- hexagonal diamond silicon, +3% biaxial strain in the (10-10) plane: r2SCAN (remark: without LO-TO splitting) highest zone-center phonon 500 cm⁻¹; vs experiment: unstrained Si (4-layer polytype, P63/mmc): highest zone-centre phonon = 516 cm⁻¹ (powder, Raman at room temperature)
- hexabromodisilane in R-3, at 3 GPa: HSE06+D3 (remark: without LO-TO splitting) highest zone-center phonon 583 cm⁻¹